Simulation summary

Q: What does r²SCAN give for Cd7ZnSe8 in P3m1?
A: The volume per atom is 28.1 Å3/atom.

Task: estimate the PBEsol result for Hf2Zr2TiN5 in Immm (-1% biaxial strain in the (010) plane).
Answer: volume per atom 11.0 Å3/atom

Q: What does r²SCAN give for Sn4SiGe5 in Imm2?
A: The volume per atom is 27.3 Å3/atom.

In the lab, YN (Fm-3m) shows a volume of 14.50 Å³/atom (diffraction).
Q: What does PBE give for rock-salt YN in Fm-3m?
A: The volume per atom is 14.7 Å3/atom.

Task: estimate the LDA result for H₂OSn₂ in C2/m.
Answer: volume per atom 14.9 Å3/atom

Q: What does r²SCAN give for CaGe₂Pd₂ in I4/mmm (+3% biaxial strain parallel to (001))?
A: The volume per atom is 19.2 Å3/atom.

Task: estimate the MACE-MPA-0+D3(BJ) (machine-learned potential) result for HfO₈Zr₃ in Pm (-2.4% biaxial strain parallel to (001)).
Answer: volume per atom 11.8 Å3/atom

Q: What does PBEsol give for N₃Nb₂Zr in Immm (-1% biaxial strain parallel to (001))?
A: The volume per atom is 10.8 Å3/atom.

Experimentally, Na4SnO4 (P-1) has a volume of 15.05 Å³/atom (293 K, diffraction).
Task: estimate the PBE result for sodium orthostannate (Na₄SnO₄) in P1̄.
Answer: volume per atom 15.6 Å3/atom

Q: What does PBE+D3(BJ) give for NbMo3S8 in Pmm2 (-1.2% biaxial strain in the (010) plane)?
A: The volume per atom is 17.1 Å3/atom.

Task: estimate the PBE result for O₄TiV in I4̄m2 (uniaxial strain ∥ [001]: +3.6%).
Answer: volume per atom 11.5 Å3/atom

In experiments on unstrained W (Im-3m), the volume is 15.85 Å³/atom (diffraction).
Q: What does GFN1-xTB (tight binding) give for W in Im-3m (-3% biaxial strain in the (001) plane)?
A: The volume per atom is 16.6 Å3/atom.

Q: What does PET-OMat-S (machine-learned potential) give for MgSnSeTe in P4/mmm (+0.75% uniaxial strain along [110])?
A: The volume per atom is 27.6 Å3/atom.

Q: What does PBE give for copper aluminum ditelluride (CuAlTe₂) in I4̄2d?
A: The volume per atom is 28.5 Å3/atom.

Q: What does r2SCAN+D3(BJ) give for SnWS3Se in P3m1 (+2% biaxial strain in the (0001) plane)?
A: The volume per atom is 21.4 Å3/atom.

Task: estimate the PET-OMat-S (machine-learned potential) result for Mg2PdZn in P4/mmm (+1% uniaxial strain along [001]).
Answer: volume per atom 17.0 Å3/atom

Q: What does LDA give for SSnTe in R3m?
A: The volume per atom is 25.1 Å3/atom.

Experiment gives LiF (Fm-3m) a volume of 8.17 Å³/atom (diffraction).
Task: estimate the PET-MAD-S 1.6 (machine-learned potential) result for wurtzite lithium fluoride.
Answer: volume per atom 9.9 Å3/atom

Q: What does SevenNet-0+D3(BJ) (machine-learned potential) give for molybdenum sulfide selenide (MoSeS) in C2/m (-1% biaxial strain parallel to (100))?
A: The volume per atom is 18.7 Å3/atom.

In the lab, SnO2 (P42/mnm) shows a volume of 11.92 Å³/atom (diffraction).
Task: estimate the rigid-ion Morse (force field) result for tin dioxide (SnO₂) in R32.
Answer: volume per atom 29.0 Å3/atom

Task: estimate the PBE result for InGaAlN3 in P3m1.
Answer: volume per atom 12.8 Å3/atom

Experimentally, Ge4InNi2Tm4 (C2/m) has a volume of 19.06 Å³/atom (293 K, diffraction).
Task: estimate the PBE result for Ge₄InNi₂Tm₄ in C2/m.
Answer: volume per atom 19.4 Å3/atom

Q: What does MACE-MPA-0 (machine-learned potential) give for O₄SiSn in C2 (uniaxial strain ∥ [010]: -1.5%)?
A: The volume per atom is 18.6 Å3/atom.

Q: What does optB88-vdW give for ReS₈V₂W in P6̄m2?
A: The volume per atom is 18.0 Å3/atom.